First-principles data

NbC (space group Amm2)
functional: SOGGA
cell volume per atom: 11.2 Å³ per atom
measured: NbC (Fm-3m): volume = 11.16 Å³/atom (diffraction)

MgRuGa, (100) film, about 10 Å thick (on the ordered crystal's own axes), with In for the outermost Ga
functional: HSE06 hybrid DFT
density of states within about 0.2 eV of the Fermi energy: 0.409 states/eV per atom

(001)-oriented Sn₂IrEu surface (space group Cmcm), d_slab = 7.5 Å
functional: PET-OMat-S (machine-learned potential)
E_surf: 0.87 J m-2

RuCoGaGe (space group F-43m), Sn substituting for Ga, 1 in 8
functional: r2SCAN+rVV10
remark: doubtful
substitution energy: 1.58 eV

Ta₂CaBaO₆ (space group P4/mmm), neutral O vacancy (V_O) (2-fold site), periodic cell with 30 atoms
functional: DFT (PBEsol)
density of states within about 0.4 eV of the Fermi energy: 0.261 states/eV per atom

(100)-oriented Sn₃O₄ surface (space group Pbam), d_slab = 18.2 Å
functional: DFT (PBEsol)
calculated E_g (direct): 0.985 eV

Sc5RhGa4 (space group P4/mmm), (110) surface, 7.0 Å film
functional: DFT (PBEsol)
density of states within about 0.2 eV of the Fermi energy: 1.046 states/eV per atom

Zr₉Hf₃O₄ (space group R32), F on the O site (F_O) (next to 3 Hf and 3 Zr), 1/8 substitution
functional: SevenNet-0 (machine-learned potential)
substitution energy: 1.57 eV